CuHS (space group P4/nmm) | r2SCAN+D4 | computed band gap: 1.18 eV
K3AlO3 (space group C2/m) | HSE06 | computed band gap: 4.60 eV
Li2CdGeSe4 (space group Pmn21) | HSE06 | computed band gap: 2.48 eV [expt.: Li2CdGeSe4 (Pna21): band gap 2.5 eV (powder, diffuse reflectance)]
NaIO3 (space group R3c) | r2SCAN | computed band gap: 3.18 eV
CaTlGa (space group P-6m2) | PBE | computed band gap: 0.00 eV
Li4SrBi2Te (space group P4/mmm) | HSE06 | computed band gap: 0.00 eV
SrIn2P2 (space group R-3m) | HSE06 | computed band gap: 0.85 eV
Ga4GeSiS4 (space group P3m1) | HSE06 | computed band gap: 1.36 eV